DFT results

[MACE-MPA-0 (machine-learned potential)] Co6NbGe6 (#191) (remark: without LO-TO splitting): highest-frequency Γ mode without LO–TO splitting = 322 1/cm
[DFT-PBE] Ta2O5 (#65), +1.5% (001) biaxial strain (remark: doubtful): electron effective mass = 0.42 m_e
[rVV10] Ca2BiTaO6 (Pmm2): formation energy = -2.56 eV atom⁻¹
[LAK] Sr (#229): average volume per atom = 56.3 A^3/atom [experimental value: Sr (Fm-3m): volume = 56.32 Å³/atom (diffraction)]
[MACE-MPA-0 (machine-learned potential)] LaAs3O8 (#8) (remark: without LO-TO splitting): highest-frequency Γ mode without LO–TO splitting = 803 1/cm
[vdW-DF2] BeTe3 (#113): formation energy = 0.36 eV atom⁻¹
[vdW-DF-cx] InSb3Se2Te4 (Cm): average volume per atom = 30.7 A^3/atom
[DFT-PBE] NaGe3P3 (#26), -2% (001) biaxial strain: electron effective mass = 0.38 m_e
[GFN1-xTB (tight binding)] ordered WSe1.5S0.5 (#8), +1.5% (100) biaxial strain: harmonic average of the effective mass of holes over crystal directions = 0.619 m_e, elastic strain energy = 5.262 meV per atom, half-trace of the in-plane stress tensor (compression negative) = 3.006 GPa
[WC] TiLi8O6 (#148): computed band gap Eg = 3.36 eV
[PBE+D3(BJ)] BiSbTe3 (#11), -1% (001) biaxial strain: computed Eg^dir = 0.225 eV
[DFT-PBE] Hf2GeSiO8 (#82): density ρ = 7.932 g/cc, ⟨dNN⟩ = 1.798 Å, unit-cell parameter a = 4.819 Å, mean distance d_avg of the 8 nearest atoms from the Hf site = 2.204 Å
[DFT-PBE] NbZrCN (R3m), at 10 GPa: volumetric change = -3.444 %
[DFT-PBEsol] chalcopyrite AlAgSe2: elastic constant C33 = 73.17 GPa, elastic constant C44 = 22.11 GPa, VRH Poisson's ratio = 0.369, isotropic aggregate VP = 4.134 km s⁻¹, aggregate shear-wave velocity VS = 1.884 km s⁻¹, Debye characteristic temperature from elastic data = 218.9 K
[rev-vdW-DF2] GaB5N3P3 (P3m1), at 3 GPa: average volume per atom = 9.6 A^3/atom
[Tersoff (force field)] beta-quartz SiO2, (0001) biaxial strain, ε∥ = -3%, ε⊥ = 0: elastic strain energy = 19.09 meV per atom, half-trace of the in-plane stress tensor (compression negative) = -7.440 GPa
[DFT (r2SCAN)] WCdSr2O6 (#44): average volume per atom = 13.9 A^3/atom
[PET-OMAD-S (machine-learned potential)] lonsdaleite (C): average volume per atom = 5.6 A^3/atom [experimental value: volume = 5.56 Å³/atom (diffraction)]
[DFT-PBE] MgBa2B6O12 (#148), external pressure of 4.5 GPa: harmonic average of the effective mass of holes over crystal directions = 2.658 m_e
[DFT-PBEsol] Nb2TaHfC4 (#187), uniaxially strained by -0.75% along [0001]: computed band gap Eg = 0.00 eV
[DFT-PBEsol] Ba2YBiO6 (Fm-3m), on the lattice of Ba2YNbO6 (remark: without LO-TO splitting): highest-frequency Γ mode without LO–TO splitting = 779 1/cm
[DFT (LDA)] AlPb5Li6 (#156) (remark: doubtful: it includes the strain energy of another functional's geometry): formation energy = -0.23 eV atom⁻¹
[PW91] PtBe12 (#139): computed band gap Eg = 0.00 eV
[HSE06@PBE] BN (Fmm2), +2% uniaxial strain along [010], other dimensions held: computed Eg^dir = 5.925 eV [experimental value: BN (hexagonal (layered), P63/mmc): smallest direct gap = 6.42 eV (film, 300 K, photocurrent excitation spectroscopy)]